With PBEsol+D3(BJ), we obtain for wurtzite ZnTe a calculated E_g^dir of 1.484 eV. Measurements on ZnTe (P63mc) find a band gap of 2.3 eV (nanostructure, micro-photoluminescence of single nanowires at room temperature).
With TPSS, we obtain for Ca2Rh3As (No. 166) ((0001) biaxial strain, ε_∥ = +1%, ε_⊥ = 0) an electronic density of states near the Fermi level (within about 0.2 eV) of 0.535 states/eV per atom.
With RPA@r²SCAN, we obtain for CrHfWN3 (No. 156) a ΔE_f of -0.7 eV per atom.
With HLE17, we obtain for SrHOI (No. 186) (at p = 6 GPa) a calculated band gap of 5.4 eV.
With HSE06, we obtain for Tl2Ga2AlAs5 (R3m) a ΔE_f of -0.2 eV per atom.
With r2SCAN, we obtain for La2Ni3Ge (P-6m2) an a-axis lattice constant of 4.117 Å, a c-axis length of 8.207 Å, a calculated density of 7.255 g/cm3 and a mean distance to the closest neighbouring atom of 2.620 Å.
With BLYP, we obtain for Ti3N (No. 167) a ΔE_f of -0.9 eV per atom.
With PET-MAD-S 1.6 (machine-learned potential), we obtain for La2Pt2Cd (No. 12) a V/N of 24 Å³/atom.
With SCAN+rVV10, we obtain for L12 CrNi3 a V/N of 11 Å³/atom.
Calculations on BaAg2HfSe3S (No. 1) with r2SCAN yield a polycrystalline longitudinal sound velocity of 2.811 km s⁻¹, a shear sound speed (polycrystalline) of 1.358 km s⁻¹ and an elastic Debye temperature θ_D of 150.2 K.
Calculations on HfTaPt4 (Pmmm) with PET-OMat-S (machine-learned potential) yield a modulus of rigidity (Hill average) of 66.43 GPa, an isotropic Young's modulus in the Voigt–Reuss–Hill (VRH) scheme of 180.7 GPa, a ν_VRH of 0.360, a polycrystalline longitudinal sound velocity of 4.029 km s⁻¹, a shear sound speed (polycrystalline) of 1.885 km s⁻¹ and an elastic Debye temperature θ_D of 246.3 K.
With PBEsol, we obtain for AgBC4N4 (No. 215) ([001] axis strained uniaxially by -2%) a V/N of 18 Å³/atom.
Calculations on CaCd2O3 (P-3m1) with N12-SX yield a calculated band gap of 2.3 eV.
Calculations on Ti2Hf2CN3 (No. 44) (lattice parameters set to Ti2Nb2CN3 values) with PBEsol yield an electron-phonon interaction constant lambda of 0.487 and an electron MFP at 300 K of 6.532 nm.
With LDA, we obtain for ScGaAl2N4 (Pm) (at 8 GPa) a calculated band gap of 3.2 eV.
With rSCAN, we obtain for Pb7Si (No. 215) an electronic density of states near the Fermi level (within about 0.2 eV) of 0.249 states/eV per atom.
With r2SCAN, we obtain for Ga5P4Sb (Imm2) a ΔE_f of -0.4 eV per atom.
Calculations on SrMgAu2Sn (No. 119) with HSE06 yield a ΔE_f of -0.6 eV per atom.
With PBEsol, we obtain for La2AsTe (No. 123) (remark: without LO-TO splitting) a highest Γ-point phonon frequency of 179 1/cm.
With WC, we obtain for NiSn (No. 194) an electronic density of states near the Fermi level (within about 0.2 eV) of 0.522 states/eV per atom and a Fermi-surface average of v_F of 7.018 10⁵ m/s.
Calculations on FeRu3Ga12 (No. 38) with PET-MAD-S 1.6 (machine-learned potential) yield a V/N of 17 Å³/atom.
With r2SCAN, we obtain for CrRh4 (I4/m) a lowest zone-center optical phonon frequency (negative if imaginary) of 162.9 1/cm.
Calculations on V2WTa2 (No. 166) (lattice parameters set to V2WMo2 values) with r2SCAN yield a mean distance to the closest neighbouring atom of 2.636 Å and a ⟨d⟩ from the Ta site to its 8 NNs of 2.678 Å.
Calculations on Ti3FeAl4 (No. 123) with r2SCAN yield a second-order elastic constant C33 of 168.7 GPa, a second-order elastic constant C44 of 125.4 GPa, a ν_VRH of 0.240, a polycrystalline longitudinal sound velocity of 7.532 km s⁻¹, a shear sound speed (polycrystalline) of 4.407 km s⁻¹ and an elastic Debye temperature θ_D of 591.2 K.
With HSE06, we obtain for Sc4PSe3 (No. 221) (biaxial ε_∥ = -1%, (111) plane) a lowest zone-center optical phonon frequency (negative if imaginary) of 79.37 1/cm.
Calculations on In3Al2P4As (No. 44) with PBEsol+D3(BJ) yield a calculated band gap of 1.2 eV.
Calculations on Zn2SiO4 (No. 74) with HSE06 yield a calculated E_g^dir of 4.199 eV. Experimentally, Zn2SiO4 (willemite, R-3) has a band gap of 5.4 eV.
With PET-OMat-S (machine-learned potential), we obtain for CaVPt2Sn (No. 119) a ΔE_f of -0.5 eV per atom.
With r²SCAN+D3(BJ), we obtain for Hf2TaS2Se4 (No. 156) an electronic density of states near the Fermi level (within about 0.2 eV) of 0.286 states/eV per atom.
Calculations on Sn2CuO2Cl2 (No. 12) with HSE06 yield a max. atomic spin moment m_s of 0.731 μB.
With r2SCAN, we obtain for TiV2MoO6 (R3) (remark: doubtful) a V/N of 10 Å³/atom.
With r²SCAN+rVV10, we obtain for Sr2H4SeS3 (No. 8) a calculated band gap of 3.6 eV.